Calculated properties

SrPtAs (space group I4$_1$md) by PET-MAD-S 1.6 (machine-learned potential) → formation energy -1.17 eV/atom
Ga$_5$P$_3$As$_2$ (100) surface (space group Imm2), 5.9 Å film by hybrid DFT (HSE06) → calculated band gap 0.99 eV; vs measured: bulk GaAs0.4P0.6 (alloy, F-43m): band gap = 2.1 eV (300 K)
Mg$_2$ZrRh (space group F$\bar{4}$3m), Cd-on-Mg substitution (next to 4 Mg and 4 Zr), 1 in 16 by MACE-MPA-0 (machine-learned potential) → substitution energy -0.15 eV
Cd$_6$Zn$_2$SSe$_7$ (space group P3m1), neutral vacancy on the Se sublattice (site 4 of 7), 48-atom cell, from the pure elements by DFT (r2SCAN) → formation energy 2.87 eV